Calculated properties

Experiment gives In3AlP4 (alloy, P63mc) a band gap of 2.05 eV (nanostructure, 300 K, cathodoluminescence). According to DD-r²SCANH+SOC, In3AlP4 in R3m (on the lattice of In3AlAs4) has a calculated direct band gap of 1.296 eV.
According to HSE12s+SOC, monoclinic Pb₄S₃Se₃Zn₂ in C2/m (in the Pb₄Sn₂S₃Se₃ lattice) has a calculated direct band gap of 0.883 eV.
According to DFT-HSE06, cubic Cd₃S₄Zn in P-43m has a calculated direct band gap of 2.163 eV.
According to DD-r²SCANH, rhombohedral BaBr₆KRbSr in R3 has a calculated direct band gap of 7.606 eV.
According to revPBE0, trigonal KS₂Y in P-3m1 (in the KBiS₂ lattice) has a calculated direct band gap of 5.029 eV and a median energy of optical excitations of 8.111 eV.
At the DFT-HSE06 level, tetragonal C₂SiTi in P-4m2 (-1.5% uniaxial strain parallel to [110]) shows a calculated direct band gap of 1.610 eV.
At the MGGAC level, SrCaSn3O8 in Cm shows a calculated direct band gap of 3.862 eV.
At the DFT-HSE06 level, BaMgH2O2At2 in Cm shows a calculated direct band gap of 3.352 eV.